Calculations on ordered Ba0.5Sr0.5S0.25Se0.75 (Pmmm) with PBEsol yield a volume of 31.8 Å³/atom. With r²SCAN, we obtain for ordered ZnMnS1.5Te0.5 (Pm) an energy of formation of -0.76 eV/atom. Calculations on the silver bismuth sulfide Ag3BiS4 (I-42m) with rev-vdW-DF2 yield a density of states within about 0.2 eV of the Fermi level of 0.633 states/eV per atom. With r²SCAN0+SOC, we obtain for ordered Ge0.8Sn0.2Te (Immm) a volume of 27.5 Å³/atom. Calculations on the scandium selenide ScSe (P-6m2) with PBEsol yield a resistivity times mean free path, ρλ (in the basal plane) of 9.234 10⁻¹⁶ Ω m² and a resistivity times mean free path, ρλ (along c) of 13.34 10⁻¹⁶ Ω m². Calculations on the silver mercury oxide Ag2HgO4 (I4_1/a) with r²SCAN yield a density of 8.887 g/cm³, a mean distance to the nearest neighbour of 2.063 Å, a lattice constant a of 5.954 Å, a lattice constant c of 10.13 Å and a mean distance from the Hg site to its 8 nearest neighbours of 2.500 Å. With HSE06, we obtain for Sb4S5Te (C2/m) a density of states within about 0.2 eV of the Fermi level of 0.036 states/eV per atom. Calculations on WRh4 (I4/mmm) with PBEsol yield a density of states within about 0.2 eV of the Fermi level of 1.037 states/eV per atom. With r²SCAN, we obtain for Ga5P4Sb (Imm2) (remark: without LO-TO splitting) a top optical phonon of 381 cm-1. Calculations on Sn2ClF5 (I4mm) with SevenNet-0 (machine-learned potential) yield an energy of formation of -2.16 eV/atom. With PBEsol, we obtain for intermetallic Zr2Ir3Cd2 (R-3m) a lowest optical phonon at the zone centre (negative if imaginary) of 70.51 cm⁻¹. Calculations on AlBP2 (Pmn2_1) (+1.6% uniaxial strain along [001]) with evGW0@r²SCAN yield a calculated band gap of 1.46 eV. Experimentally, BPS4 (alloy, Ibam) has a band gap of 3.3 eV (UV-vis-NIR spectroscopy). With GW (G0W0@r²SCAN), we obtain for BPS4 (I222) a calculated smallest direct gap of 4.055 eV. Calculations on intermetallic TiW3 (P2/m) with HSE06 yield a calculated band gap of 0.00 eV. With r²SCAN, we obtain for the titanium selenide TiSe2 (Pbcn) (-0.8% biaxial strain in the (001) plane) (remark: without LO-TO splitting) a top optical phonon of 321 cm-1. Calculations on intermetallic Nb2Cu (P4/nmm) with HSE06 yield a calculated band gap of 0.00 eV. With optB88-vdW, we obtain for Ba4P2O (Cmce) (+0.5% biaxial strain in the (001) plane) a volume of 32.2 Å³/atom. Calculations on the sodium tin arsenide NaSnAs (P6_3mc) with r²SCAN+D3(BJ) yield a volume of 26.5 Å³/atom. Calculations on intermetallic Pt8Cu (I4/mmm) with HSE06 yield an energy of formation of -0.09 eV/atom. With r²SCAN, we obtain for ordered CsRbAuAs0.5P0.5 (Pm) (remark: doubtful) a mean electronic relative permittivity of 6.111 and a long-wavelength refractive index (mean over directions) of 2.472. With revPBE0, we obtain for ordered Cs0.25Rb0.5K0.25H (Cmmm) a calculated smallest direct gap of 4.540 eV. With r²SCAN, we obtain for SrRuTeO6 (P312) (at 5 GPa) (remark: without LO-TO splitting) a top optical phonon of 696 cm-1. In experiments on Pt3Ag (Pm-3m), the volume is 14.83 Å³/atom (diffraction). Calculations on L12 Pt3Ag with optB86b-vdW yield a volume of 15.7 Å³/atom. With HSE06, we obtain for ordered Hg0.25Mg0.75S0.25Te0.75 (Amm2) an energy of formation of -0.88 eV/atom.